Computed values

| formula | space group | system | lab value | functional | remark | computed widest gap near the Fermi level [eV] | computed gap between filled and empty levels [eV] |
|---|---|---|---|---|---|---|---|
| AlGaO₃ | R3c, No. 161 | neutral missing Al atom (V_Al), supercell size: 40 atoms | AlGaO3 (alloy, R-3c): band gap 6.45 eV (film, XPS energy-loss onset) | r2SCAN | - | 3.930 | 0.166 |
| ordered InGa₀.₅Al₀.₅O₃ | P6̄m2, No. 187 | neutral Ga on the In site (Ga_In), supercell size: 30 atoms | - | PBE0 | - | 4.186 | 4.186 |
| Pb₂AlNbO₆ | P4/mmm, No. 123 | substitutional F impurity at the O site (F_O) (next to 2 Al), 16.7% F doping | - | PBEsol | - | 1.759 | 0.000 |
| TiSiC₂ | R3m, No. 160 | neutral Si on the C site (Si_C) (next to 1 Si and 3 Ti), biaxially strained by -1% in the (0001) plane (ordered-cell indices), supercell of 64 atoms | - | HSE06 | - | 1.622 | 1.622 |
| GeSi5N8 | I-4 | neutral Ge-on-Si antisite (site 2 of 2), 28-atom cell | - | HSE06@PBE | - | 5.097 | 5.097 |
| LiAuF₆ | R3̄, No. 148 | substitutional Ni impurity at the Au site (Ni_Au), 1 in every 4 substituted | - | PBEsol | - | 1.466 | 0.000 |
| Si₃C₅ | P4̄3m, No. 215 | - | - | PBEsol | - | 1.254 | 1.254 |
| ordered Al₀.₇₅In₀.₂₅P₀.₂₅As₀.₇₅ | Pm, No. 6 | substitutional Ga impurity at the Al site (Ga_Al) (next to 4 As), 1 in every 12 substituted | - | PBE | - | 1.286 | 1.286 |
| Ga2AlAs3 | P1 | neutral Ga vacancy (site 2 of 4), 24-atom cell | - | PBEsol | - | 0.450 | 0.000 |
| ordered Sn₀.₅Si₀.₂₅Ge₀.₂₅C | P4̄m2, No. 115 | - | - | r2SCAN | - | 1.510 | 1.510 |
| GeSiO4 | P2/c | neutral Si vacancy, 24-atom cell | - | PBE | - | 2.828 | 0.000 |
| Na₂ZnBr₄ | Pnma, No. 62 | neutral missing Na atom (V_Na) (site 2 of 2), supercell size: 28 atoms | - | PBEsol+D3 | - | 4.065 | 0.000 |
| HfGeZrTiO8 | C2 | neutral O vacancy (next to 1 Ge), 24-atom cell | - | PBE0 | - | 3.924 | 3.924 |
| ordered Sn₀.₅Ge₀.₂₅Si₀.₂₅O₂ | C2/m, No. 12 | neutral missing O atom (V_O) (next to 1 Ge, 1 Si and 1 Sn), supercell size: 36 atoms | - | HSE06@PBE | - | 2.495 | 2.495 |
| rock-salt RbF | Fm-3m | Cs substituting for Rb, 1 in 16 | undoped RbF (NaCl structure, Fm-3m): band gap 10.3 eV | r2SCAN | - | 6.000 | 6.000 |
| PtPdSe₂S₂ | P2₁/c, No. 14 | neutral Pt on the Pd site (Pt_Pd), supercell size: 24 atoms | - | PBE | doubtful: the k-points may have missed a band edge, or a crossing of bands | 0.450 | 0.450 |